First-principles data

Sc2SbAsO6 (R3)
functional: rev-vdW-DF2
theoretical band gap: 3.01 eV

Li2C3Se (P-3m1)
functional: DFT-r2SCAN
magnetic moment: 0.00 μB/atom

LaCrTeO6 (P-31c)
functional: a learned potential, Reuss's bound at 300 K, on a structure that the potential relaxed and DFT didn't
Reuss bulk modulus at 300 K by a learned potential: 145.9 GPa

monoclinic arsenic triselenide (P21/c)
functional: r2SCAN+D4
formation energy: -0.14 eV/atom
experiment: formation enthalpy -86.11 kJ/mol (powder, 298.15 K, fluorine combustion calorimetry)

CsMgAlF6 (Imma)
functional: r2SCAN0
volume: 13.9 Å³/atom

lutetium oxyselenide (P-3m1)
functional: DFT-PBE
density: 9.25 g/cm³
cohesive energy: 6.45 eV/atom

CrVO3 (P2/c), double counting: fixed, kelvin: 600
functional: PBEsol+DMFT at 600 K with a fixed double counting, paramagnetic
paramagnet's largest lasting local moment along one axis by DMFT: 2.9 μB
largest instantaneous local moment along one axis by DMFT: 3.06 μB

BaPtSb (P63/mmc)
functional: r2SCAN+rVV10
volume: 29.4 Å³/atom